{"compound": "Mg2Sc2Co", "space_group": "I4/mmm", "system": "at a pressure of 2 GPa", "method": "LAK", "V/N [A^3/atom]": 20}
{"compound": "Ba6SnO8", "space_group": "Fm-3m", "method": "PBEsol", "Voigt–Reuss–Hill shear modulus [GPa]": 37.50, "Young's modulus (Voigt–Reuss–Hill average) [GPa]": 97.21, "C11 [GPa]": 136.4, "C12 [GPa]": 51.01, "C44 [GPa]": 34.39}
{"compound": "SnS2", "space_group": "R-3m", "system": "+1% biaxial strain parallel to (10-10)", "method": "r²SCAN+D3(BJ)", "CBM effective mass [m₀]": 0.54}
{"compound": "AgCuS", "space_group": "Cmcm", "method": "BLYP", "computed E_gap [eV]": 0.4, "measured": "AgCuS (room-temperature orthorhombic (beta), Cmc21): band gap 0.9 eV (optical diffuse reflectance)"}